{"compound": "orthorhombic Ac3SiTe2", "space_group": "Fddd", "method": "r2SCAN+rVV10", "magnetization M [μB per atom]": 0.0}
{"compound": "orthorhombic Tm5In2Bi2", "space_group": "Cmce", "method": "r2SCAN", "mass per unit volume [g/cm3]": 9.83, "decomposition energy ΔEd (compound minus competing phases) [meV atom⁻¹]": -10, "N(EF) [per eV per atom]": 0.48}
{"compound": "Th2C", "space_group": "R-3m", "system": "no spin", "method": "r2SCAN", "mass per unit volume [g/cm3]": 10.57, "energy of cohesion [eV per atom]": 6.76, "N(EF) [per eV per atom]": 1.138}
{"compound": "Rb2AsCl5", "space_group": "I4mm", "method": "r2SCAN+rVV10", "mass per unit volume [g/cm3]": 2.94, "decomposition energy ΔEd (compound minus competing phases) [meV atom⁻¹]": 23, "energy of cohesion [eV per atom]": 3.03}
{"compound": "Ca6N3H2Br", "space_group": "P-3m1", "method": "r2SCAN", "bulk modulus K [GPa]": 57}
{"compound": "orthorhombic Ta3Nb2B6", "space_group": "Cmmm", "method": "r2SCAN", "mass per unit volume [g/cm3]": 11.19, "decomposition energy ΔEd (compound minus competing phases) [meV atom⁻¹]": 11, "energy of cohesion [eV per atom]": 7.56, "N(EF) [per eV per atom]": 0.24}
{"compound": "NaMn16O32", "space_group": "Pm", "method": "r2SCAN+U", "mass per unit volume [g/cm3]": 4.31, "decomposition energy ΔEd (compound minus competing phases) [meV atom⁻¹]": 6}
{"compound": "Sc5Zr3N8", "space_group": "R-3m", "method": "r2SCAN", "bulk modulus K [GPa]": 231}
{"compound": "Ti5Si3C", "space_group": "P63/mcm", "method": "PBEsol+DMFT at 600 K with a fixed double counting, paramagnetic", "calculated paramagnetic-phase band gap from dynamical mean-field theory [eV]": 0.0, "effective mass enhancement from dynamical mean-field theory": 1.20, "DMFT electronic specific heat coefficient per formula unit [mJ/(mol K²)]": 14.6, "maximum instantaneous local moment along a single axis (DMFT) [μB]": 1.64, "largest persistent on-site moment along one axis in the paramagnetic DMFT solution [μB]": 0.20}
{"compound": "rhombohedral Be2(BO3)F", "space_group": "R-3c", "lab value": "volume 10.16 Å³/atom (153 K, diffraction)", "method": "AFQMC on the volume (with the RPA's size correction)", "B0 (AFQMC) [GPa]": 119.7, "V0 (AFQMC) [A^3/atom]": 10.23, "ΔV/V (AFQMC − DFT) [%]": 1.0}
{"compound": "orthorhombic Cs2AgNbS4(0 1 1) surface", "space_group": "Fddd", "method": "r2SCAN+rVV10", "surface energy σ [J m⁻²]": 0.2}
{"compound": "RbCO2F", "space_group": "P21/m", "method": "r2SCAN", "mass per unit volume [g/cm3]": 2.71, "decomposition energy ΔEd (compound minus competing phases) [meV atom⁻¹]": 14, "energy of cohesion [eV per atom]": 4.94}
{"compound": "tetragonal Fe5Co4", "space_group": "I4/mmm", "method": "r2SCAN", "modulus of rigidity (G) [GPa]": 110, "modulus of elasticity in tension [GPa]": 279}
{"compound": "orthorhombic Ag2CdBr4", "space_group": "Cmmm", "method": "r2SCAN+rVV10", "modulus of rigidity (G) [GPa]": 11, "modulus of elasticity in tension [GPa]": 31}
{"compound": "Ba2TeCl2", "space_group": "Pnma", "method": "diffusion Monte Carlo on cohesion (with LDA's fixed nodes)", "E_coh (DMC) [eV per atom]": 4.26}
{"compound": "tetragonal Eu2Pd3AuGa4", "space_group": "P-4m2", "method": "r2SCAN", "formation enthalpy [eV per atom]": -0.7}
{"compound": "tetragonal La2Mn2O3Se2", "space_group": "I4/mmm", "method": "r2SCAN", "formation enthalpy [eV per atom]": -2.5}
{"compound": "Fe3NiP2", "space_group": "P-62m", "method": "r2SCAN", "magnetization M [μB per atom]": 0.0}
{"compound": "GeSi7", "space_group": "P-43m", "method": "r2SCAN+rVV10", "formation enthalpy [eV per atom]": 0.0}
{"compound": "bixbyite-type Pm2O3", "method": "HSE06", "remark": "4f levels left out", "calculated lowest direct bandgap [eV]": 5.23}
{"compound": "rhombohedral LaHf3N4(0001) surface", "space_group": "R-3m", "method": "r2SCAN", "surface energy σ [J m⁻²]": 1.6}
{"compound": "monoclinic Ag3SbSe2S2(1 1 0) surface", "space_group": "C2", "method": "r2SCAN+rVV10", "surface energy σ [J m⁻²]": 0.4}
{"compound": "orthorhombic Ga2GeO5", "space_group": "Cmcm", "method": "HSE06", "calculated lowest direct bandgap [eV]": 4.76}
{"compound": "tetragonal MnPd3Zn12", "space_group": "P4/mmm", "method": "r2SCAN", "magnetization M [μB per atom]": 0.2}